r²SCAN predicts that ZrCoSi [Pnma, orthorhombic] has a volume of 15 Å³/atom.
r2SCAN+rVV10 predicts that LiEuCl3 [Cmcm, orthorhombic] has a volume of 22 Å³/atom.
r2SCAN+U predicts that Cr2SiO5 [C2/c, monoclinic] has a volume of 9 Å³/atom.
HSE06 predicts that wurtz-stannite Li2CdSnS4 has a volume of 23 Å³/atom. In experiments on it, the volume is 22.48 Å³/atom (296 K, diffraction).